First-principles data

SevenNet-l3i5 (machine-learned potential) run on Mo3Al (Fm-3m) finished: longitudinal wave speed c_L in a polycrystal = 5.658 km s⁻¹, speed of sound (shear waves, polycrystal) = 2.024 km s⁻¹, Debye temperature derived from elastic moduli = 274.6 K
DFT-PBE run on Cd1 Hg2 Te3 (P3m1, no. 156) (remark: doubtful: the k-mesh, or the interpolation on it, may be too coarse) finished: longitudinal wave speed c_L in a polycrystal = 2.682 km s⁻¹, speed of sound (shear waves, polycrystal) = 1.252 km s⁻¹, Debye temperature derived from elastic moduli = 126.3 K
PET-OMAD-S (machine-learned potential) run on Rb2WCl6 (Fm-3m) finished: longitudinal wave speed c_L in a polycrystal = 2.491 km s⁻¹, speed of sound (shear waves, polycrystal) = 1.470 km s⁻¹, Debye temperature derived from elastic moduli = 162.6 K
DFT-PBE run on zincblende SiGe (F-43m, no. 216) finished: longitudinal wave speed c_L in a polycrystal = 6.246 km s⁻¹, speed of sound (shear waves, polycrystal) = 3.838 km s⁻¹, Debye temperature derived from elastic moduli = 450.7 K
DFT-PBE run on Cu1 Ni1 (P4/mmm, no. 123), on the lattice of AuCu finished: longitudinal wave speed c_L in a polycrystal = 2.681 km s⁻¹, speed of sound (shear waves, polycrystal) = 1.629 km s⁻¹, Debye temperature derived from elastic moduli = 217.3 K
MACE-MPA-0 (machine-learned potential) run on In1 Mo4 Se8 (F-43m, no. 216) finished: longitudinal wave speed c_L in a polycrystal = 4.214 km s⁻¹, speed of sound (shear waves, polycrystal) = 2.204 km s⁻¹, Debye temperature derived from elastic moduli = 262.7 K
SevenNet-0 (machine-learned potential) run on B1 lithium chloride finished: longitudinal wave speed c_L in a polycrystal = 5.873 km s⁻¹, speed of sound (shear waves, polycrystal) = 3.276 km s⁻¹, Debye temperature derived from elastic moduli = 422.8 K; vs measured: longitudinal speed of sound 5.26 km/s (298 K), transverse speed of sound 3.058 km/s (NaCl structure, polycrystal, derived from elastic constants and density, VRH average), Debye temperature 429 K (from elastic constants, ultrasonic elastic constants at low temperature)
DFT-PBE run on zincblende mercury sulfide, on the lattice of CdS finished: longitudinal wave speed c_L in a polycrystal = 3.254 km s⁻¹, speed of sound (shear waves, polycrystal) = 1.394 km s⁻¹, Debye temperature derived from elastic moduli = 158.1 K; vs measured: unstrained HgS (cinnabar, P3121): longitudinal speed of sound 2.4 km/s, transverse speed of sound 1.27 km/s; unstrained HgS (phase not stated): Debye temperature 152 K (calorimetric, extrapolated to 0 K)